Calculated properties

Ca3SnF2 (Cmcm) | r²SCAN | K0 45 GPa
Ga2NY6 (Fm-3m) | r²SCAN | K0 65 GPa
Au11Sr3 (Immm) | r²SCAN | K0 86 GPa
Y3Si5 (P-62c) | r²SCAN | K0 88 GPa
As4Ba3Cu4 (C2/m) | r²SCAN | K0 44 GPa
LaAgOS (P4/nmm) | r²SCAN | K0 79 GPa
Cl2DyI (C2/m) | r²SCAN+rVV10 | K0 14 GPa
Ge2Ta (P6_222) | GGA-PBEsol | K0 166 GPa
C40 VSi2 (P6422) | r²SCAN | K0 188 GPa; vs experiment: bulk modulus 167.2 GPa (single crystal, Hill average of measured single-crystal elastic constants)
IrO4Pd (P2/m) | r²SCAN | K0 199 GPa
Hf3N4Y (C2/m) | r²SCAN | K0 249 GPa
wolframite-type MgO4W (P2/c) | r²SCAN+U | K0 150 GPa; vs experiment: bulk modulus 144 GPa (single crystal, high-pressure single-crystal diffraction of Macavei and Schulz)
CrO7SbY2 (Imma) | r²SCAN+U | K0 193 GPa
Ag3Hf (Pmmn) | r²SCAN | K0 127 GPa
F2Yb (Fm-3m) | r²SCAN | K0 91 GPa
BO3Rh (R-3c) | r²SCAN | K0 231 GPa